Simulation summary

| compound | space group | system | theory | remark | result | experimental value |
|---|---|---|---|---|---|---|
| tetragonal scheelite BiVO4 | I41/a | +2% biaxial strain in the (001) plane, other dimensions held | MACE-MPA-0 (machine-learned potential) | - | strain energy Es 9.144 meV/atom; direction-averaged in-plane stress σip (positive for tension) 5.274 GPa | - |
| Ni8MoCr | No. 83 | - | LAK | doubtful: it includes the strain energy of another functional's geometry | alloy formation enthalpy from the I4/m parent compounds MoNi4 and CrNi4 4.573 meV/atom | - |
| NbVP | P-62m | - | MACE-MPA-0 (machine-learned potential) | without LO-TO splitting | maximum zone-center phonon frequency (no LO-TO splitting) 472 cm⁻¹ | - |
| dicalcium stannate | No. 55 | (001) in-plane biaxial strain of +3%, no out-of-plane cell relaxation | DFT-r2SCAN | - | calculated bandgap energy 3.27 eV | unstrained Ca2SnO4 (Pbam): band gap = 5.05 eV |
| tantalum trialuminide | No. 123 | - | PET-OMat-S (machine-learned potential) | - | mean atomic volume 16.8 Å³ per atom | TaAl3 (I4/mmm): volume = 15.75 Å³/atom (293 K, diffraction) |
| Cd4Hg4S7Se | P3m1 | - | Stillinger-Weber (force field) | - | mean atomic volume 25.3 Å³ per atom | - |
| B7N5Sb2 | No. 119 | - | DFT-r2SCAN | - | ρ_calc 4.939 g/cm^3; mean NN distance 1.725 Å; lattice parameter a 2.644 Å; lattice parameter c 37.44 Å; ⟨dNN⟩ (Sb site, 4-fold coordination) 2.621 Å | - |
| Ti3MoIr2 | Cmmm | - | MACE-MPA-0 (machine-learned potential) | - | wavenumber of the lowest-lying optical phonon at the Brillouin zone centre (negative if imaginary) 85.33 cm⁻¹ | - |